{"compound": "LiAlI₄", "system": "free-standing 2D crystal", "method": "DFT (LDA)", "mean distance to the nearest neighbour [Å]": 2.737, "height between the outermost atoms [Å]": 3.230, "lattice constant a [Å]": 3.974, "lattice constant b [Å]": 6.917, "mean distance from the Al site to its 6 nearest neighbours [Å]": 2.750}
{"compound": "ordered Mg₀.₅Zn₀.₅S₀.₇₅Se₀.₂₅", "space_group": "P3m1", "method": "SevenNet-l3i5 (machine-learned potential)", "shear modulus (Hill average) [GPa]": 20.45, "Young's modulus (Hill average) [GPa]": 54.86, "elastic constant C11 [GPa]": 85.59, "elastic constant C12 [GPa]": 45.18, "elastic constant C13 [GPa]": 39.41, "elastic constant C33 [GPa]": 100.5}
{"compound": "Sr2FeBiO6", "space_group": "Fm-3m", "method": "DFT-PBEsol", "remark": "not the ground state", "volume [Å³/atom]": 13.4}
{"compound": "K₃TaNb₂O₉", "space_group": "Amm2", "system": "+3% biaxial strain in the (100) plane", "method": "PBE0@PBE", "theoretical band gap [eV]": 5.00}
{"compound": "RuB₂", "space_group": "Pmmn", "system": "+0.8% biaxial strain in the (001) plane", "method": "MACE-MPA-0 (machine-learned potential)", "remark": "without LO-TO splitting", "top optical phonon [cm-1]": 655}
{"compound": "Cr3Co4B7", "space_group": "Cmcm", "method": "DFT-PBE", "energy of formation [eV/atom]": -0.30}
{"compound": "MgGeO₂", "space_group": "P4mm", "method": "DFT (LDA)", "remark": "doubtful", "hole mass (harmonic mean over directions) [m_e]": 1.692}
{"compound": "FePtNi2", "space_group": "Pmma", "system": "+2.4% uniaxial strain along [100], other dimensions held", "method": "RPBE", "net moment [μB/atom]": 1.21}
{"compound": "β-CrPO4", "space_group": "Cmcm", "method": "DFT-r2SCAN", "remark": "not the ground state", "net moment [μB/atom]": 0.50}
{"compound": "CdI₂", "system": "free-standing 2D crystal", "method": "DFT-r2SCAN", "lowest optical phonon at the zone centre (negative if imaginary) [cm⁻¹]": 49.19}
{"compound": "WS2", "system": "sheet, +0.8% uniaxial strain in its plane, at right angles to a shortest lattice vector", "method": "PET-OMat-S (machine-learned potential)", "lowest optical phonon at the zone centre (negative if imaginary) [cm⁻¹]": 285.5}
{"compound": "Au2In2Bi", "space_group": "P3m1", "method": "PET-OMat-S (machine-learned potential)", "volume [Å³/atom]": 25.8}
{"compound": "Na3PS4", "space_group": "I-43m", "measured": "Na3PS4 (P-421c): volume 21.44 Å³/atom (300 K, diffraction)", "method": "DFT-PBEsol", "volume [Å³/atom]": 20.7}
{"compound": "InAl₂As₂Sb", "space_group": "P3m1", "method": "DFT-PBE", "energy of formation [eV/atom]": -0.29}
{"compound": "Li₂Sb", "space_group": "P4/nmm", "method": "DFT-PBE", "theoretical band gap [eV]": 0.00}
{"compound": "Si₃As₄", "space_group": "P31c", "system": "-3.6% biaxial strain in the (0001) plane", "method": "PET-MAD-S 1.6+D3(BJ) (machine-learned potential)", "volume [Å³/atom]": 21.7}